Within PET-OMat-S (machine-learned potential), AcAg2BS4 in I222 (uniaxial strain ε = -2.4% along [100]) is found to have a volume of 20.2 Å³ per atom.

CdBr2 (cadmium dibromide) in R-3m was studied in HSE06+D3(BJ), where its volume equals 28.0 Å³ per atom.

Within r2SCAN, La6BiO12 in R-3 is found to have a volume of 16.6 Å³ per atom.

ScInSe2 in P6_3/mmc was studied in r2SCAN+rVV10, where its volume equals 24.9 Å³ per atom.

LaPdGe2Si in I4mm ((100)-plane biaxial strain: -1%) was studied in HISS, where its volume equals 19.0 Å³ per atom.

Ag2HgSnS3Se in Cm (uniaxial strain ε = +1% along [010]) was studied in r2SCAN+SOC, where its volume equals 25.5 Å³ per atom.

BaMg2Au in Cmcm was studied in MACE-MPA-0 (machine-learned potential), where its volume equals 29.1 Å³ per atom.

CsAu3Te2 in P-3m1 was studied in MACE-MPA-0 (machine-learned potential) (remark: doubtful: it relaxed to a cell whose proportions differ from the given one's by over 8%), where its volume equals 39.2 Å³ per atom.

Within r2SCAN, Mg4ZnCdS6 in C2/m is found to have a volume of 17.9 Å³ per atom.

Ta6Cu3Ag in Amm2 was studied in r2SCAN, where its volume equals 16.1 Å³ per atom.

Rb2AuI in Fm-3m was studied in SCAN+rVV10, where its volume equals 37.7 Å³ per atom.

Pb4Se2STe in Cm (uniaxial strain ε = -1% along [001]) was studied in PET-MAD-S 1.6 (machine-learned potential), where its volume equals 30.1 Å³ per atom.

Heusler Fe2GaV ((001)-plane biaxial strain: -2.25%) was studied in HSE06, where its volume equals 10.9 Å³ per atom.

Within PET-OMAD-S (machine-learned potential), NaKS in F-43m is found to have a volume of 28.3 Å³ per atom.

AuSbO4 in I-4 was studied in HSE06, where its volume equals 15.6 Å³ per atom.

Ta5W in P-3m1 (at 4 gigapascals) was studied in HSE06, where its volume equals 17.4 Å³ per atom.

Within PET-MAD-S 1.6 (machine-learned potential), InGa4AlN6 in P3m1 is found to have a volume of 11.9 Å³ per atom.

As measured, Au2S (Pn-3m) at ambient pressure has a volume of 21.09 Å³/atom (diffraction). Au2S (digold sulfide) in Pn-3m (at 4 gigapascals) was studied in PET-OMAD-S+D3(BJ) (machine-learned potential), where its volume equals 22.2 Å³ per atom.

ZrIn2Zn in I4/mmm was studied in PBEsol, where its volume equals 20.1 Å³ per atom.

Within mBEEF, Zr4NiRu in I422 is found to have a volume of 19.1 Å³ per atom.

Within optB88-vdW, CdMgS2 in Pmn21 (+1.2% uniaxial strain along [001]) is found to have a volume of 24.3 Å³ per atom.

Within PBEsol, Au6TeSe6 in R-3m is found to have a volume of 22.9 Å³ per atom.

Within PET-MAD-S 1.6 (machine-learned potential), HgGa4As4Se in R3m is found to have a volume of 24.0 Å³ per atom.

Within r2SCAN+D4+SOC, Ba3ZnCdSb4 in Cm is found to have a volume of 34.2 Å³ per atom.

Within PBEsol, CaCu2GeSi in I4mm is found to have a volume of 16.3 Å³ per atom.

BaAs2Sb in C2/m was studied in r2SCAN, where its volume equals 31.1 Å³ per atom.

Within LDA, CaMg5N4 in C2 is found to have a volume of 12.8 Å³ per atom.

Within LDA, Al4N3P in P-43m is found to have a volume of 12.4 Å³ per atom.

Within r2SCAN, Sn3PbGe4Si4 in P1 is found to have a volume of 25.8 Å³ per atom.

4H-stannic sulfide in P6_3mc (at 4 gigapascals) was studied in rev-vdW-DF2, where its volume equals 21.0 Å³ per atom.

γ-SrRh2As2 (uniaxial strain ε = +3.6% along [001]) was studied in OFR2, where its volume equals 19.8 Å³ per atom.

InSnSb in P3m1 (-0.75% uniaxial strain along [0001]) was studied in rev-vdW-DF2, where its volume equals 29.8 Å³ per atom.